Simulation summary

tetragonal Bi₂YLaSe₄ (space group P4/mmm, no. 123) by LDA → volumetric mass density 7.535 g/cm³, average nearest-neighbor distance ⟨d_NN⟩ 2.967 Å, lattice parameter along the a axis 5.934 Å, unit-cell parameter c 6.018 Å, mean bond length at the Y site for 6-fold coordination 2.981 Å, mean bond length at the Bi site for 6-fold coordination 2.981 Å
MgCdZnO3 (space group P3m1) by PBEsol → volumetric mass density 6.489 g/cm³, average nearest-neighbor distance ⟨d_NN⟩ 2.166 Å, mean bond length at the Mg site for 6-fold coordination 2.131 Å, mean bond length at the Cd site for 6-fold coordination 2.329 Å
cubic CdCa₃Rb₄Cl₁₂ (space group Im-3m, no. 229) by LDA → volumetric mass density 2.973 g/cm³, average nearest-neighbor distance ⟨d_NN⟩ 2.796 Å, lattice parameter along the a axis 10.38 Å, mean bond length at the Ca site for 6-fold coordination 2.606 Å, mean bond length at the Cd site for 6-fold coordination 2.557 Å
BaSrTi2O6 (space group Imm2) by PBE → volumetric mass density 5.351 g/cm³, average nearest-neighbor distance ⟨d_NN⟩ 2.061 Å, lattice parameter along the a axis 5.694 Å, b-axis lattice constant 7.924 Å, unit-cell parameter c 5.732 Å, mean bond length at the Ba site for 12-fold coordination 2.840 Å
orthorhombic B₂PN (space group Pmc2₁, no. 26) by PBEsol → volumetric mass density 3.223 g/cm³, average nearest-neighbor distance ⟨d_NN⟩ 1.690 Å, mean bond length at the N site for 4-fold coordination 1.641 Å, mean bond length at the P site for 4-fold coordination 1.923 Å
monoclinic SnGeO₄ (space group Pc, no. 7) by r2SCAN → volumetric mass density 4.190 g/cm³, average nearest-neighbor distance ⟨d_NN⟩ 1.811 Å, lattice parameter along the a axis 5.181 Å, b-axis lattice constant 7.780 Å, unit-cell parameter c 5.029 Å, lattice parameter β (conventional cell) 93.32 degrees
Nb3N5 (space group Cmcm) by PBEsol → volumetric mass density 5.726 g/cm³, average nearest-neighbor distance ⟨d_NN⟩ 1.983 Å, lattice parameter along the a axis 3.866 Å, b-axis lattice constant 10.23 Å, unit-cell parameter c 10.23 Å, mean bond length at the Nb site for 6-fold coordination 2.081 Å
tetragonal Mg₂Li₂AsP (space group P-4m2, no. 115) by PBEsol → volumetric mass density 2.512 g/cm³, average nearest-neighbor distance ⟨d_NN⟩ 2.611 Å, mean bond length at the P site for 8-fold coordination 2.609 Å, mean bond length at the As site for 8-fold coordination 2.640 Å
rhombohedral Sn₂Rb₂O₃ (space group R-3m, no. 166) by PBE → volumetric mass density 4.398 g/cm³, average nearest-neighbor distance ⟨d_NN⟩ 2.380 Å, lattice parameter along the a axis 6.238 Å, unit-cell parameter c 15.34 Å, mean bond length at the Rb site for 6-fold coordination 3.123 Å; vs measured: a = 6.086, c = 15.101 Å (diffraction)
Li2In2Ta3NbN8 (space group C222) by PBEsol → volumetric mass density 9.759 g/cm³, average nearest-neighbor distance ⟨d_NN⟩ 2.147 Å, lattice parameter along the a axis 6.172 Å, b-axis lattice constant 8.866 Å, unit-cell parameter c 6.164 Å, mean bond length at the Ta site for 6-fold coordination 2.168 Å
trigonal Al₃Ga₃AsP₂Sb₃ (space group P31m, no. 157) by PBE → volumetric mass density 4.284 g/cm³, average nearest-neighbor distance ⟨d_NN⟩ 2.485 Å, lattice parameter along the a axis 7.188 Å, unit-cell parameter c 6.863 Å, mean bond length at the As site for 4-fold coordination 2.547 Å, mean bond length at the P site for 4-fold coordination 2.448 Å
K2Ba3Sr2Ca (space group R3m) by PBE → volumetric mass density 2.428 g/cm³, average nearest-neighbor distance ⟨d_NN⟩ 4.203 Å, lattice parameter along the a axis 6.988 Å, unit-cell parameter c 34.23 Å, mean bond length at the Sr site for 8-fold coordination 4.280 Å, mean bond length at the Ca site for 8-fold coordination 4.235 Å
Ta5NbC2N4 (space group Imm2) by PBE → volumetric mass density 12.66 g/cm³, average nearest-neighbor distance ⟨d_NN⟩ 2.104 Å, lattice parameter along the a axis 5.869 Å, b-axis lattice constant 9.228 Å, unit-cell parameter c 5.221 Å, mean bond length at the Ta site for 3-fold coordination 2.163 Å
orthorhombic InGaLi₂O₄ (space group C222₁, no. 20) by PBE → volumetric mass density 4.283 g/cm³, average nearest-neighbor distance ⟨d_NN⟩ 1.919 Å, lattice parameter along the a axis 7.745 Å, b-axis lattice constant 8.018 Å, unit-cell parameter c 6.554 Å, mean bond length at the In site for 4-fold coordination 2.074 Å
Re3WS4Se4 (space group P-6m2) by PBE+D3(BJ) → volumetric mass density 9.100 g/cm³, average nearest-neighbor distance ⟨d_NN⟩ 2.468 Å, lattice parameter along the a axis 3.161 Å, unit-cell parameter c 25.02 Å, mean bond length at the W site for 6-fold coordination 2.411 Å, mean bond length at the Re site for 6-fold coordination 2.490 Å
Al2GaPAs2 (space group P1) by PBEsol → volumetric mass density 3.834 g/cm³, average nearest-neighbor distance ⟨d_NN⟩ 2.407 Å, lattice parameter along the a axis 6.861 Å, b-axis lattice constant 6.861 Å, unit-cell parameter c 9.703 Å, mean bond length at the Ga site for 4-fold coordination 2.424 Å
AlGaPAs (space group Cm) by PBE → volumetric mass density 3.789 g/cm³, average nearest-neighbor distance ⟨d_NN⟩ 2.412 Å, lattice parameter along the a axis 6.866 Å, b-axis lattice constant 11.89 Å, unit-cell parameter c 6.526 Å, lattice parameter β (conventional cell) 90.00 degrees
tetragonal CaSrK₅P₃ (space group I-4m2, no. 119) by PBE → volumetric mass density 2.082 g/cm³, average nearest-neighbor distance ⟨d_NN⟩ 3.278 Å, lattice parameter along the a axis 5.257 Å, unit-cell parameter c 24.02 Å, mean bond length at the Ca site for 4-fold coordination 3.028 Å, mean bond length at the Sr site for 4-fold coordination 3.028 Å
rhombohedral Zn₃S₂Te (space group R3, no. 146) by PBEsol → volumetric mass density 4.912 g/cm³, average nearest-neighbor distance ⟨d_NN⟩ 2.370 Å, lattice parameter along the a axis 6.833 Å, unit-cell parameter c 19.45 Å, mean bond length at the Te site for 4-fold coordination 2.567 Å
Na4SiGeS4O2 (space group Cm) by PBE → volumetric mass density 2.300 g/cm³, average nearest-neighbor distance ⟨d_NN⟩ 2.168 Å, lattice parameter along the a axis 7.006 Å, b-axis lattice constant 13.37 Å, unit-cell parameter c 5.439 Å, lattice parameter β (conventional cell) 90.72 degrees
Nb5VAs2 (space group P-4m2) by PBEsol → volumetric mass density 8.701 g/cm³, average nearest-neighbor distance ⟨d_NN⟩ 2.574 Å, lattice parameter along the a axis 5.047 Å, unit-cell parameter c 4.986 Å, mean bond length at the V site for 14-fold coordination 2.919 Å, mean bond length at the Nb site for 14-fold coordination 2.921 Å
trigonal SnGa₄Ba (space group P3m1, no. 156) by r2SCAN → volumetric mass density 6.092 g/cm³, average nearest-neighbor distance ⟨d_NN⟩ 2.890 Å, lattice parameter along the a axis 4.765 Å, unit-cell parameter c 7.416 Å, mean bond length at the Sn site for 4-fold coordination 2.797 Å, mean bond length at the Ga site for 4-fold coordination 2.818 Å
tetragonal Ba₄ScSbTa₂O₁₂ (space group P4/mmm, no. 123) by PBEsol → volumetric mass density 7.393 g/cm³, average nearest-neighbor distance ⟨d_NN⟩ 2.180 Å, lattice parameter along the a axis 5.837 Å, unit-cell parameter c 8.371 Å, mean bond length at the Sc site for 6-fold coordination 2.081 Å, mean bond length at the Sb site for 6-fold coordination 2.162 Å
trigonal Sc₆GaB₂Al₃N₁₂ (space group P31m, no. 157) by PBEsol → volumetric mass density 3.663 g/cm³, average nearest-neighbor distance ⟨d_NN⟩ 1.864 Å, lattice parameter along the a axis 5.566 Å, unit-cell parameter c 10.31 Å, mean bond length at the Ga site for 4-fold coordination 2.127 Å, mean bond length at the B site for 4-fold coordination 1.732 Å